Benchmark for SrPtSn (Pnma)

Volume: calculated: DFT-PBE 24.92 Å³/atom; DFT-r2SCAN 24.39 Å³/atom; r²SCAN+rVV10 24.02 Å³/atom | experiment: 23.97 Å³/atom (diffraction)